{"formula": "cinnabar-type mercury(II) telluride", "case": "at 1 GPa", "xc": "GGA-PBEsol", "remark": "without LO-TO splitting", "highest phonon wavenumber at q = 0 (without LO–TO splitting) [cm-1]": 166, "experiment": "HgTe (zinc blende, F-43m): highest zone-centre phonon 116 cm⁻¹ (film, 1.5 K, resonant Raman scattering)"}
{"formula": "ScAlO3 (scandium orthoaluminate)", "sg": "Cm, monoclinic", "xc": "MACE-MPA-0 (machine-learned potential)", "bulk modulus [GPa]": 158, "experiment": "ScAlO3 (Pnma): bulk modulus 218 GPa (isothermal equation of state from diffraction to 5.2 GPa)"}
{"formula": "WO3", "sg": "Cmcm", "case": "+1.6% biaxial strain in the (010) plane", "xc": "vdW-DF-cx", "volume per atom [Å³ per atom]": 14.3, "experiment": "unstrained WO3 (P21/c): volume 13.22 Å³/atom (diffraction)"}
{"formula": "CuBeP (copper beryllium phosphide)", "sg": "P4/nmm, tetragonal", "xc": "GGA-PBEsol", "calculated electronic band gap [eV]": 0.00}
{"formula": "intermetallic CoCu2Ag", "sg": "P2/m, monoclinic", "xc": "EAM (force field)", "bulk modulus [GPa]": 126}
{"formula": "CaO (burnt lime)", "xc": "MACE-MPA-0 (machine-learned potential)", "bulk modulus [GPa]": 107, "experiment": "bulk modulus 111 GPa (lime, 298 K, isothermal)"}
{"formula": "MoO2Br2 (molybdenum dioxydibromide)", "sg": "Cc, monoclinic", "case": "+3% shear strain between [001] and [010]", "xc": "r2SCAN meta-GGA", "conduction-band effective mass [m_0]": 0.98}
{"formula": "ordered TiS1.75Se0.25", "sg": "R3m, rhombohedral", "case": "on the lattice of Ge4S7Se", "xc": "PET-OMAD-S (machine-learned potential)", "Voigt–Reuss–Hill shear modulus [GPa]": 26.86, "Hill-averaged Young's modulus [GPa]": 67.21, "C11 [GPa]": 80.91, "C12 [GPa]": 26.70, "C13 [GPa]": 24.12, "C33 [GPa]": 93.61}
{"formula": "CaMgGeSe3", "sg": "P-6, hexagonal", "xc": "GGA-PBE", "calculated electronic band gap [eV]": 0.00}
{"formula": "CoNi3Si8", "sg": "P4/mmm", "xc": "DFT-LDA", "volume per atom [Å³ per atom]": 12.6}
{"formula": "rutile GeO2", "sg": "P42/mnm", "case": "-1.2% biaxial strain in the (001) plane", "xc": "GW (G₀W₀@PBE)", "calculated smallest valence-to-conduction band gap at the same k-point [eV]": 3.803, "experiment": "unstrained GeO2 (rutile, P42/mnm): band gap 4.68 eV (10 K, optical absorption)"}
{"formula": "matlockite PbFCl", "xc": "PET-OMat-S (machine-learned potential)", "volume per atom [Å³ per atom]": 21.1, "experiment": "volume 20.31 Å³/atom (diffraction)"}
{"formula": "Cs2LiGaH4F2", "sg": "C2/m", "case": "+2% uniaxial strain along [001]", "xc": "GGA-PBEsol", "minimum optical phonon frequency ω_min at the Γ point (imaginary modes negative) [cm-1]": 47.63, "direction-averaged optical dielectric constant": 3.174, "n_avg (long-wavelength limit, mean over directions)": 1.782}
{"formula": "cubic Laves phase HfCo2", "xc": "GGA-PBE", "a-axis lattice constant [Å]": 6.893, "mass per unit volume [g/cc]": 12.02, "⟨dNN⟩ [Å]": 2.577, "experiment": "a = 6.896 Å (C15, 298 K)"}
{"formula": "AgMg", "sg": "R-3m", "xc": "GGA-PBEsol", "volume per atom [Å³ per atom]": 18.1, "experiment": "AgMg (Pm-3m): volume 18.16 Å³/atom (diffraction)"}
{"formula": "Na2FBr", "sg": "P4/mmm", "xc": "DFT-LDA", "calculated smallest valence-to-conduction band gap at the same k-point [eV]": 4.530}
{"formula": "HgZn4S5", "sg": "R3m", "case": "+0.5% uniaxial strain along [1-100]", "xc": "MACE-MPA-0 (machine-learned potential)", "E_strain [meV per atom]": 0.119, "uniaxial stress σ (positive in tension) [GPa]": 0.356}
{"formula": "MgCd3Zn2S6 (magnesium cadmium zinc sulfide)", "sg": "P3m1, trigonal", "xc": "GGA-PBE", "a-axis lattice constant [Å]": 4.036, "c-axis lattice parameter [Å]": 19.95, "mass per unit volume [g/cc]": 4.040, "⟨dNN⟩ [Å]": 2.451, "minimum first-shell distance around Mg [Å]": 2.458, "maximum distance from Mg to its first-shell neighbors [Å]": 2.464}
{"formula": "NbPtS4 (niobium platinum sulfide)", "sg": "P2/m, monoclinic", "xc": "PBE+D3(BJ)", "mass per unit volume [g/cc]": 6.127, "⟨dNN⟩ [Å]": 2.422, "a-axis lattice constant [Å]": 5.427, "lattice parameter b [Å]": 3.493, "c-axis lattice parameter [Å]": 5.951, "∠(a, c) of the conventional cell [deg]": 90.85}
{"formula": "HfMoN2", "sg": "P-6m2", "xc": "GGA-PBEsol", "formation energy per atom [eV per atom]": -1.07}
{"formula": "LaAlO3 (lanthanum aluminium oxide)", "sg": "Cmcm, orthorhombic", "xc": "GGA-PBEsol", "a-axis lattice constant [Å]": 12.19, "lattice parameter b [Å]": 7.029, "c-axis lattice parameter [Å]": 10.17, "mass per unit volume [g/cc]": 4.893, "⟨dNN⟩ [Å]": 1.877, "smallest separation between any aluminum atom and another atom [Å]": 1.743, "experiment": "LaAlO3 (perovskite, R-3c): density 6.532 g/cm³ (from unit-cell volume)"}
{"formula": "RbCs4I3Br2", "sg": "P4/mmm, tetragonal", "xc": "PET-MAD-S 1.6+D3(BJ) (machine-learned potential)", "bulk modulus [GPa]": 14}
{"formula": "Ga4SbAs3", "sg": "P-43m", "xc": "PBE+D3", "remark": "doubtful: the k-mesh, or the interpolation on it, may be too coarse", "empirically predicted hardness HV [GPa]": 4.276, "polycrystalline longitudinal sound velocity [km/s]": 4.265, "aggregate shear-wave velocity VS [km/s]": 2.336, "elastic Debye temperature θD [K]": 265.1}
{"formula": "Fe3CoPd3", "sg": "Cm", "case": "on the lattice of Fe3CoNi3", "xc": "GGA-PBEsol", "⟨dNN⟩ [Å]": 2.414, "average nearest-neighbor distance at the 12-coordinate Pd site [Å]": 2.491}
{"formula": "ordered Ga0.5Al0.5Te", "case": "2D sheet, -1.6% biaxial strain in its plane", "xc": "MACE-MPA-0 (machine-learned potential)", "E_strain [meV per atom]": 4.194, "avg. in-plane σ2D (tension > 0) [N/m]": -1.161}
{"formula": "SnSi11 (tin silicide)", "sg": "P-4m2, tetragonal", "xc": "GFN1-xTB (tight binding)", "remark": "without LO-TO splitting", "highest phonon wavenumber at q = 0 (without LO–TO splitting) [cm-1]": 459}
{"formula": "HfTi2IrSi4", "sg": "Pm", "xc": "GGA-PBEsol", "minimum first-shell distance around Ti [Å]": 2.507, "maximum distance from Ti to its first-shell neighbors [Å]": 2.772}
{"formula": "Ti2IrPdSi4", "sg": "Pm", "case": "+1.5% uniaxial strain along [010]", "xc": "PET-OMat-S (machine-learned potential)", "E_strain [meV per atom]": 1.038, "uniaxial stress σ (positive in tension) [GPa]": 1.489}
{"formula": "MoCoSi (molybdenum cobalt silicide)", "sg": "F-43m, cubic", "xc": "GGA-PBEsol", "magnetic moment per atom [μB per atom]": 0.18}
{"formula": "Ge2N2O", "sg": "Cc, monoclinic", "xc": "GGA-PBE", "mass per unit volume [g/cc]": 6.314, "⟨dNN⟩ [Å]": 1.919, "a-axis lattice constant [Å]": 8.758, "lattice parameter b [Å]": 5.020, "c-axis lattice parameter [Å]": 5.424, "∠(a, c) of the conventional cell [deg]": 123.4}
{"formula": "TaNbO5 (tantalum niobium oxide)", "sg": "P2/m, monoclinic", "case": "at 20 GPa", "xc": "GGA-PBE", "mass per unit volume [g/cc]": 7.283, "⟨dNN⟩ [Å]": 1.900, "minimum first-shell distance around Nb [Å]": 1.884, "maximum distance from Nb to its first-shell neighbors [Å]": 2.072, "volume strain εV [%]": -35.43}
{"formula": "Sn2BiTaO6 (tin bismuth tantalum oxide)", "sg": "Fm-3m, cubic", "xc": "GGA-PBE", "conduction-band effective mass [m_0]": 0.31}